{"compound": "Pb2TiSnO6", "space_group": "I4mm", "method": "revPBE", "volume [A^3/atom]": 15.6}
{"compound": "HfTi4N5", "space_group": "R-3m", "system": "-0.75% uniaxial strain along [11-20]", "method": "SevenNet-l3i5 (machine-learned potential)", "volume [A^3/atom]": 10.0}
{"compound": "BiAlO3", "space_group": "C2/m", "method": "SevenNet-0 (machine-learned potential)", "volume [A^3/atom]": 13.0}
{"compound": "3C-silicon carbide", "space_group": "F-43m", "system": "uniaxial strain ∥ [001]: -1.5%", "method": "non-SCC DFTB (tight binding)", "volume [A^3/atom]": 10.4, "experimental value": "unstrained SiC (F-43m): volume = 10.35 Å³/atom (diffraction)"}
{"compound": "ordered Ba0.5Sr0.5TiO3", "space_group": "Fm-3m", "method": "PBE", "volume [A^3/atom]": 12.7}
{"compound": "Ge3Sc2Se3Te3", "space_group": "C2/m", "system": "at 0.5 GPa", "method": "PBE", "volume [A^3/atom]": 26.0}
{"compound": "Lu3Sb5O12", "space_group": "I-43m", "method": "MACE-MPA-0 (machine-learned potential)", "volume [A^3/atom]": 15.6}
{"compound": "body-centered cubic tantalum", "system": "pressure: 6 GPa", "method": "PBE", "volume [A^3/atom]": 17.8, "experimental value": "Ta (Im-3m) at ambient pressure: volume = 18.06 Å³/atom (diffraction)"}
{"compound": "tsumoite (bismuth monotelluride)", "system": "+1.6% (0001) biaxial strain", "method": "PET-MAD-S 1.6+D3(BJ) (machine-learned potential)", "volume [A^3/atom]": 35.1, "experimental value": "unstrained BiTe (P-3m1): volume = 33.89 Å³/atom (diffraction)"}
{"compound": "CdZn2SSe2", "space_group": "P3m1", "system": "pressure: 1 GPa", "method": "Stillinger-Weber (force field)", "volume [A^3/atom]": 23.1}
{"compound": "Co3Ni2Si10", "space_group": "Immm", "system": "-3% (100) biaxial strain", "method": "PBE", "volume [A^3/atom]": 12.5}
{"compound": "ordered CdS0.5Te0.5", "space_group": "R3m", "system": "pressure: 1.5 GPa", "method": "SevenNet-l3i5 (machine-learned potential)", "volume [A^3/atom]": 30.0}
{"compound": "Ga3PAs2", "space_group": "P3m1", "method": "PBE", "volume [A^3/atom]": 23.2}
{"compound": "Y4AlN5", "space_group": "R-3m", "method": "PBEsol", "volume [A^3/atom]": 13.1}
{"compound": "L21 Cu2NiSn", "method": "r2SCAN", "volume [A^3/atom]": 13.5, "experimental value": "volume = 13.26 Å³/atom (diffraction)"}
{"compound": "yttrium borate", "space_group": "Pm-3m", "method": "PBE", "volume [A^3/atom]": 8.5, "experimental value": "YBO3 (Cmcm): volume = 10.89 Å³/atom (diffraction)"}
{"compound": "PrCo7O12", "space_group": "Immm", "method": "PBE+U", "volume [A^3/atom]": 9.4}
{"compound": "Li4AsH", "space_group": "I41/a", "method": "PBE", "volume [A^3/atom]": 15.1}
{"compound": "ordered ScIn0.5Ga0.5O3", "space_group": "Cm", "system": "ordered, space group Cm, 29% unlike pairs", "method": "SevenNet-0 (machine-learned potential)", "volume [A^3/atom]": 12.6}
{"compound": "Ti2VCu3", "space_group": "P3m1", "method": "LDA", "volume [A^3/atom]": 12.7}
{"compound": "PbSc2B2O7", "space_group": "R32", "method": "MACE-MPA-0 (machine-learned potential)", "volume [A^3/atom]": 17.2}
{"compound": "Al4C2Ge", "space_group": "R3m", "method": "PBE", "volume [A^3/atom]": 14.7}
{"compound": "CuInO2", "space_group": "P4/mmm", "system": "at 12 GPa", "method": "PBE", "volume [A^3/atom]": 11.3, "experimental value": "CuInO2 (R-3m) at ambient pressure: volume = 13.60 Å³/atom (diffraction)"}
{"compound": "hexagonal close-packed palladium", "system": "-1% (10-10) biaxial strain", "method": "PET-OMAD-S (machine-learned potential)", "volume [A^3/atom]": 14.5, "experimental value": "unstrained Pd (Fm-3m): volume = 14.75 Å³/atom (diffraction)"}
{"compound": "Cu2MgHfSe4", "space_group": "P-3m1", "method": "MACE-MPA-0 (machine-learned potential)", "volume [A^3/atom]": 24.6}
{"compound": "VSi", "space_group": "Fm-3m", "method": "PET-OMAD-S (machine-learned potential)", "volume [A^3/atom]": 14.1}
{"compound": "Ga4Al4N3As5", "space_group": "Pm", "method": "PBEsol", "volume [A^3/atom]": 17.5}
{"compound": "Tb8MnTl3", "space_group": "P63mc", "method": "PBE", "volume [A^3/atom]": 28.0}
{"compound": "Hf5C2N3", "space_group": "I4/mmm", "method": "PBE", "volume [A^3/atom]": 11.9}
{"compound": "BaPd2PAs", "space_group": "P4/mmm", "method": "MACE-MPA-0 (machine-learned potential)", "volume [A^3/atom]": 21.9}
{"compound": "ordered Ga0.25In0.75N", "space_group": "P-43m", "method": "PBEsol", "volume [A^3/atom]": 14.4}
{"compound": "wurtzite aluminum arsenide", "method": "PBE", "volume [A^3/atom]": 23.6, "experimental value": "AlAs (F-43m): volume = 22.67 Å³/atom (diffraction)"}